First-principles data

Experimentally, LiNaO6V2 (C2/c) has a volume of 13.27 Å³/atom (diffraction). Within PET-OMat-S (machine-learned potential), monoclinic LiNaO<sub>6</sub>V<sub>2</sub> in No. 15 is found to have a cell volume per atom of 14.4 Å³ per atom. Experiment gives RbAu (Pm-3m) a volume of 34.64 Å³/atom (diffraction). cubic RbAu (rubidium auride) in No. 221 was studied in GGA-PBE, where its cell volume per atom equals 37.0 Å³ per atom. Experiment gives SSeW (Janus 2H-type monolayer, P3m1) a highest zone-centre phonon of 420 cm⁻¹ (monolayer, 298 K, Raman). Within PBE+D3(BJ), trigonal SSeW in No. 164 (+2.4% uniaxial deformation along [1-100], cell otherwise fixed) (remark: without LO-TO splitting) is found to have a highest optical phonon frequency at Γ of 417 cm⁻¹. Within GGA-PBEsol, orthorhombic Ni<sub>4</sub>RuSi<sub>10</sub> in No. 71 is found to have a calculated band gap of 0.00 eV. monoclinic Ge<sub>4</sub>Ni<sub>3</sub>Pd in No. 6 (15 GPa) was studied in PET-OMat-S (machine-learned potential), where its cell volume per atom equals 13.1 Å³ per atom. orthorhombic CuO<sub>7</sub>Zn<sub>6</sub> in No. 44 was studied in GGA-PBE, where its cell volume per atom equals 12.3 Å³ per atom. tetragonal KLaO<sub>6</sub>Ti<sub>2</sub> in No. 123 was studied in MACE-MPA-0 (machine-learned potential), where its cell volume per atom equals 12.2 Å³ per atom. trigonal AlInPSb in No. 156 was studied in PBE+D3(BJ), where its elastic stiffness constant C<sub>44</sub> equals 22.28 GPa, its Poisson's ratio (Hill) equals 0.288, its estimated Vickers hardness (empirical correlation) equals 4.349 GPa, its v<sub>L</sub> (polycrystal) equals 4.652 km/s, its v<sub>t</sub> (polycrystal) equals 2.540 km/s and its θ<sub>D</sub> from elastic constants equals 279.8 K. Mg3Zn2O5 in I4/mmm (at 20 GPa) was studied in PET-OMat-S (machine-learned potential), where its cell volume per atom equals 8.9 Å³ per atom. tetragonal Li<sub>2</sub>Se<sub>4</sub>SnZn in No. 82 ((001) plane strained biaxially by -1%) was studied in GGA-PBE, where its ε<sub>⊥</sub> (normal to the (001) plane) equals 1.186 %. Within GGA-PBEsol, cubic Hg<sub>7</sub>Mo in No. 225 is found to have a crystallographic density D<sub>x</sub> of 15.25 g/cm^3, an average nearest-neighbor distance of 3.068 Å, a lattice constant a of 8.678 Å and an average nearest-neighbor distance at the 12-coordinate Hg site of 3.068 Å. Within PBE+D3(BJ), tetragonal Fe<sub>4</sub>SeTe<sub>3</sub> in No. 99 (-3% strain applied along the [100] axis) is found to have a cell volume per atom of 19.5 Å³ per atom. Within Stillinger-Weber (force field), trigonal Cd<sub>6</sub>S<sub>3</sub>SeTe<sub>2</sub> in No. 156 (+1.5% uniaxial deformation along [11-20], cell otherwise fixed) is found to have an E<sub>strain</sub> of 1.650 meV/atom and a uniaxial stress σ (positive in tension) of 1.264 GPa. monoclinic As<sub>2</sub>In<sub>3</sub>Sb in No. 8 (ordered, space group Cm, 44% unlike pairs) was studied in PET-OMAD-S (machine-learned potential), where its cell volume per atom equals 30.3 Å³ per atom. Experimentally, unstrained CdS (P63mc) has a band gap of 2.4 eV (295 K). Within PBE0@PBE, wurtzite cadmium(II) sulfide ((0001) plane strained biaxially by +2.4%) is found to have a calculated band gap of 2.74 eV. Within LDA, D022 titanium trialuminide is found to have a density of states within about 0.2 eV of the Fermi energy of 0.423 states/eV per atom and a Fermi-surface average of v<sub>F</sub> of 4.663 10⁵ m/s. orthorhombic NiSi<sub>2</sub>Zr in No. 31 ((001) plane strained biaxially by +1.6%) was studied in LDA, where its cell volume per atom equals 13.9 Å³ per atom. tetragonal strontium tin oxide ((100) plane strained biaxially by -1.5%) was studied in r²SCAN, where its average electron effective mass equals 0.30 m_0. Within GGA-PBE, ZrReFe in Amm2 is found to have a lattice constant a of 8.383 Å, a cell length b of 5.146 Å and a lattice constant c of 8.947 Å. rhombohedral Cd<sub>5</sub>S<sub>3</sub>Se<sub>2</sub> in No. 160 ((0001) plane strained biaxially by +3%) was studied in LDA, where its average electron effective mass equals 0.06 m_0. An ultrathin sheet of NaInI<sub>4</sub> (sodium tetraiodoindate) was studied in PBE0@PBE, where its IP equals 7.31 eV. GaAlPAs in Pmm2 (-0.5% biaxial strain in the (001) plane) was studied in GGA-PBEsol, where its cell volume per atom equals 21.4 Å³ per atom. trigonal HfTa in No. 164 was studied in PBE+D3(BJ)-ATM+SOC, where its E<sub>f</sub> equals 0.24 eV/atom. Within PET-OMat-S (machine-learned potential), In3Ga4AlAs8 in Pm is found to have a cell volume per atom of 25.9 Å³ per atom. Within GGA-PBE, alpha′-NaO<sub>5</sub>V<sub>2</sub> (12 GPa) is found to have a net magnetic moment μ of 0.04 μ_B/atom. A sheet of ZrTiS2Se2 (+2% uniaxial strain in its plane, at right angles to a shortest lattice vector) was studied in GGA-PBE, where its electron affinity χ equals 5.52 eV. monoclinic BiBr<sub>2</sub>SbSe<sub>2</sub> in No. 11 was studied in PBE+D3(BJ), where its harmonic mean of the directional hole effective masses equals 0.677 m_0. A sheet of SnBi2Te4 was studied in PET-MAD-S 1.6 (machine-learned potential), where its E<sub>f</sub> equals -0.28 eV/atom. hexagonal MgSiN<sub>2</sub> (magnesium silicon nitride) in No. 187 was studied in GGA-PBEsol, where its E<sub>f</sub> equals -0.63 eV/atom. Within r²SCAN, HfZrW2P4 in Pmm2 (-2.25% biaxial strain in the (010) plane, other dimensions held) (remark: doubtful) is found to have a density of states within about 0.2 eV of the Fermi energy of 0.113 states/eV per atom and an E<sub>strain</sub> of 24.33 meV/atom. Within PW91, Ti4C3N in Pm-3m is found to have a bulk modulus B of 261 GPa. Within RPBE, orthorhombic C<sub>3</sub>Ta<sub>2</sub>V in No. 71 ((100) plane strained biaxially by -0.75%) is found to have a density of states within about 0.2 eV of the Fermi energy of 0.409 states/eV per atom.